Calculations on orthorhombic MgSnCSe (Aem2, #39) with r2SCAN yield an atomic volume of 20.9 Å³/atom. With PET-OMAD-S (machine-learned potential), we obtain for W5Mo4 (I4/mmm) (+3% uniaxial strain along [110]) an atomic volume of 15.7 Å³/atom. Calculations on monoclinic Sc$_3$RhGaAl$_2$SnGe (Pm, #6) with PBEsol yield an atomic volume of 17.9 Å³/atom. Calculations on monoclinic C$_4$H$_4$N$_8$ (P2$_1$/c, #14) (pressure: 0.5 GPa) with HSE06+D3 yield an atomic volume of 10.1 Å³/atom. Measurements on C4H4N8 (P21/c) at ambient pressure find a volume of 10.52 Å³/atom (293 K, diffraction). Calculations on β1-trinickel silicide ((110) biaxial strain, ε = +1%) with MS-PBEl yield an atomic volume of 10.5 Å³/atom. With r2SCAN, we obtain for orthorhombic lanthanum oxide (Pnma, #62) an atomic volume of 15.8 Å³/atom. Measurements on La2O3 (Ia-3) find a volume of 18.62 Å³/atom (diffraction). Calculations on monoclinic Zr$_4$NiPt$_3$Ge$_4$ (Pm, #6) with r2SCAN yield an atomic volume of 16.8 Å³/atom. Calculations on rhombohedral Cd$_4$PbTe$_5$ (R$\bar{3}$m, #166) (pressure: 3 GPa) with PBEsol yield an atomic volume of 26.8 Å³/atom. Calculations on tetragonal PdCu$_5$P (P4/mmm, #123) with PBEsol yield an atomic volume of 12.8 Å³/atom. With PBEsol, we obtain for trigonal W$_2$Mo$_2$CrN$_5$ (P3m1, #156) an atomic volume of 9.6 Å³/atom. With PET-OMat-S (machine-learned potential), we obtain for orthorhombic Ge$_7$C (Pmm2, #25) ((010) biaxial strain, ε = +2%) an atomic volume of 21.1 Å³/atom. Calculations on bcc lead (ε_[001] = +0.5%, uniaxial) with LDA yield an atomic volume of 28.9 Å³/atom. In the lab, unstrained Pb (Fm-3m) shows a volume of 30.32 Å³/atom (diffraction). With SCAN+rVV10, we obtain for hexagonal Mn$_6$Ge$_2$P (P$\bar{6}$2m, #189) (without spin polarization) an atomic volume of 11.0 Å³/atom. Calculations on cubic Mn$_6$FeInO$_2$ (Fm$\bar{3}$m, #225) ((001) biaxial strain, ε = -3.6%) with SevenNet-0 (machine-learned potential) yield an atomic volume of 15.9 Å³/atom. Calculations on rhombohedral Ni$_5$CuSb$_2$ (R3m, #160) (R3m chemical order, 75% hetero-pairs) with PBEsol yield an atomic volume of 12.9 Å³/atom. With HSE06, we obtain for trigonal MgCd$_3$Zn$_2$S$_6$ (P3m1, #156) an atomic volume of 23.2 Å³/atom. With EAM (force field), we obtain for CoPt2Ni5 (Cmmm) an atomic volume of 11.5 Å³/atom. Calculations on trigonal WTiSi$_2$C$_4$ (P3m1, #156) (P3m1 chemical order, 10% hetero-pairs) with PET-OMAD-S (machine-learned potential) yield an atomic volume of 11.5 Å³/atom. With PET-OMat-S (machine-learned potential), we obtain for trigonal ordered Ta$_{0.5}$Nb$_{0.5}$Ni$_2$ (P$\bar{3}$m1, #164) an atomic volume of 12.9 Å³/atom. With PBEsol, we obtain for monoclinic Na$_2$MgZrSeS$_3$ (C2/m, #12) (C2/m chemical order, 44% hetero-pairs) an atomic volume of 20.5 Å³/atom. With EAM (force field), we obtain for tetragonal Fe$_8$Ag (I4/mmm, #139) an atomic volume of 12.3 Å³/atom. Calculations on orthorhombic Sc$_2$HfNiCu$_2$Al$_3$ (Amm2, #38) ((001) biaxial strain, ε = +1.2%) with PBEsol yield an atomic volume of 16.1 Å³/atom. With LDA, we obtain for PdS (P63/mmc) (-1% biaxial strain in the (0001) plane) an atomic volume of 15.3 Å³/atom. In the lab, unstrained PdS (P42/m) shows a volume of 17.07 Å³/atom (diffraction). With r2SCAN, we obtain for tetragonal HfRu$_2$Cu (P4/mmm, #123) (pressure: 8 GPa) an atomic volume of 14.1 Å³/atom.